Computed values

DFT (r2SCAN) gives Ag(AsF6)F (#74) a decomposition energy per F2 released of 2.16 eV per molecule and a mass of F2 liberated in step 1 per unit mass of starting material of 6.0 %.
a Pourbaix diagram (r2SCAN+U, with tabulated energies of ions and oxides) predicts that NiSnO3 (R-3) has a worst-case fractional loss of atoms except O and H by dissolution or volatilisation at pH 0 for potentials from 1.23 to 1.8 V of 50 %, a volume ratio of oxygen-containing solid products to the parent phase at its least stable potential between 1.23 and 1.8 V at pH 0 of 0.7 and a maximum Pourbaix decomposition energy at pH 0 from 1.23 to 1.8 V of 0.27 eV per atom.